Computed values

CeVO4 [No. 141] | revTPSS | volume 14.6 Å³ per atom [measured: volume 14.73 Å³/atom (diffraction)]
HfPtSn [No. 216] | BLYP | volume 22.7 Å³ per atom [measured: volume 20.94 Å³/atom (diffraction)]
Mo2BC [Cmcm] | vdW-DF-cx | volume 10.3 Å³ per atom
Ag2GeS3 [No. 36] | HSEsol | volume 21.7 Å³ per atom [measured: volume 22.06 Å³/atom (diffraction)]
Fe2P-type Pt2Ge [P-62m] | HSE | volume 15.3 Å³ per atom
scheelite-type KIO4 | revPBE | volume 20.8 Å³ per atom [measured: volume 17.49 Å³/atom (diffraction)]
LaSbS2Br2 [No. 14] | optB86b-vdW | volume 27.8 Å³ per atom [measured: volume 28.48 Å³/atom (diffraction)]
AlB2-type MnB2 [P6/mmm] | PET-OMat (a learned potential that was trained on PBE), at its own relaxed structure and not DFT's | volume 7.5 Å³ per atom [measured: volume 7.92 Å³/atom (diffraction)]
YAu3 [No. 59] | HSE06+D3 | volume 18.7 Å³ per atom
RbTi2(PO4)3 [R-3c] | BEEF-vdW | volume 13.6 Å³ per atom [measured: volume 12.97 Å³/atom (295 K, diffraction)]
Sn4As3 [R-3m] | optB86b-vdW | volume 25.4 Å³ per atom [measured: volume 24.76 Å³/atom (diffraction)]
LaCu2 [No. 191] | vdW-DF-cx | volume 20.0 Å³ per atom [measured: volume 20.81 Å³/atom (diffraction)]